DFT-r2SCAN predicts that orthorhombic TiIrSi [Pnma, orthorhombic] (under uniaxial strain of +1% in the [001] direction) has a lattice parameter a of 6.249 Å, a unit cell dimension b of 3.839 Å, a c-axis lattice parameter of 7.280 Å, a density ρ of 10.20 g/cm³, a mean distance to the closest neighbouring atom of 2.494 Å and a distance from titanium to the closest atom in its first coordination shell of 2.699 Å. r²SCAN+D3(BJ) predicts that MgSn3O4 [P4mm] has a lattice parameter a of 3.823 Å, a c-axis lattice parameter of 9.473 Å, a density ρ of 5.331 g/cm³, a mean distance to the closest neighbouring atom of 2.123 Å, a distance from tin to the closest atom in its first coordination shell of 2.195 Å and a maximum distance from Sn to its first-shell neighbors of 2.255 Å. DFT-r2SCAN gives PtPd2Al [Fmmm] (-2% uniaxial strain along [100]) a lattice parameter a of 7.413 Å, a unit cell dimension b of 7.795 Å, a c-axis lattice parameter of 8.108 Å, a density ρ of 12.33 g/cm³, a mean distance to the closest neighbouring atom of 2.560 Å and a distance from palladium to the closest atom in its first coordination shell of 2.513 Å. DFT-HSE06 gives PbCl2F [I4/mmm] a lattice parameter a of 7.614 Å, a c-axis lattice parameter of 8.993 Å, a density ρ of 3.785 g/cm³ and a mean distance to the closest neighbouring atom of 2.345 Å. DFT-PBEsol predicts that tetragonal VNi6Si [P4/mmm, tetragonal] has a lattice parameter a of 3.489 Å, a c-axis lattice parameter of 6.949 Å, a density ρ of 8.463 g/cm³ and a mean distance to the closest neighbouring atom of 2.461 Å. r²SCAN+D3(BJ) gives trigonal Sn3S4Te2 [P3m1, trigonal] ((0001)-plane biaxial strain: +1%) a lattice parameter a of 3.833 Å, a c-axis lattice parameter of 18.55 Å, a density ρ of 5.201 g/cm³, a mean distance to the closest neighbouring atom of 2.685 Å, a distance from tellurium to the closest atom in its first coordination shell of 2.882 Å and a maximum distance from Te to its first-shell neighbors of 2.888 Å. Experiment gives CaAl2O4 (Pnma) a = 8.92, b = 2.871, c = 10.316 Å (powder, X-ray diffraction, on the paper's own axes). Experiment gives unstrained CaAl2O4 (P21/c) a density of 2.972 g/cm³ (298 K). DFT-r2SCAN predicts that calcium ferrite-type CaAl2O4 [Pnma, orthorhombic] ((001)-plane biaxial strain: -1.5%) has a lattice parameter a of 8.781 Å, a unit cell dimension b of 2.825 Å, a c-axis lattice parameter of 10.42 Å, a density ρ of 4.061 g/cm³, a mean distance to the closest neighbouring atom of 1.966 Å and a distance from oxygen to the closest atom in its first coordination shell of 1.903 Å. In the lab, UO2F2 (R-3m) shows a = 4.192 Å (UO2F2 type) and a density of 6.37 g/cm³ (calculated from X-ray cell, X-ray diffraction). r²SCAN+D3(BJ) predicts that UO2F2 [R-3m] has a lattice parameter a of 4.213 Å, a c-axis lattice parameter of 15.35 Å, a density ρ of 6.503 g/cm³ and a mean distance to the closest neighbouring atom of 2.021 Å.